With DFT-r2SCAN, we obtain for CdF2I2Rb2 (I4/mmm) (-1% biaxial strain in the (001) plane) a strain-induced change in total energy of 1.221 meV/atom and an average in-plane stress (tensile positive) of -0.691 GPa.

With DFT (LDA), we obtain for LaYAuZn intermetallic (F-43m) a DOS within ~0.2 eV of EF of 0.849 states/eV per atom and a mean Fermi speed of 4.083 10⁵ m/s.

Calculations on zirconium platinum gallium antimonide (Zr2Pt2GaSb) (I-42d) (+1.6% uniaxial strain along [110]) with DFT-r2SCAN (remark: doubtful) yield a static dielectric constant κ of 20.4.

Calculations on CdIn2GeO6 (R3) with DFT-r2SCAN yield a V/N of 12.0 Å^3/atom.

Calculations on calcium palladium aluminum germanide (CaPdAlGe) (R3m) with rVV10 yield a V/N of 21.4 Å^3/atom.

Calculations on VNi2 (Cmcm) with PBEsol+SOC yield a computed band gap of 0.00 eV.

With r2SCAN+D3(BJ)-ATM, we obtain for Mg5S2SeTe2 (R3m) a computed smallest direct gap of 2.159 eV.

With PBEsol+DMFT, we obtain for ScRhAu2 intermetallic (P4/mmm) (-3% uniaxial strain along [110]) a computed band gap of 0.00 eV.

With optB88-vdW, we obtain for Hg4Al intermetallic (Immm) (remark: doubtful: it includes the strain energy of another functional's geometry) a heat of formation of 0.15 eV/atom.

With DFT-PBEsol, we obtain for Ag2CdSSnTe3 (Cm) a heat of formation of -0.19 eV/atom.

Calculations on AlIn3O4Cl4 (Fmm2) with r2SCAN+D4 (remark: doubtful: it includes the strain energy of another functional's geometry) yield an energy of mixing ΔE_mix (reference states: InOCl and AlOCl, both in space group Pmmn) of 32.73 meV/atom.

Calculations on IrPt4 intermetallic (I4/m) (+1% uniaxial strain along [110]) with DFT-HSE06 yield a computed band gap of 0.00 eV.

Measurements on CoO (Fm-3m) find a volume of 9.71 Å³/atom (diffraction). With DFT-r2SCAN, we obtain for cobalt oxide (CoO) (R3m) a V/N of 11.5 Å^3/atom.

With Stillinger-Weber (force field), we obtain for cadmium zinc selenide (CdZn5Se6) (R3m) a V/N of 23.5 Å^3/atom.

With DFT-PBEsol, we obtain for ordered HfSi1.5Ge2.5 (R3m) a V/N of 23.6 Å^3/atom.

Calculations on yttrium titanium boride (YTiB4) (Immm) (on the lattice of YZrB4) with mBEEF yield a DOS within ~0.2 eV of EF of 0.256 states/eV per atom.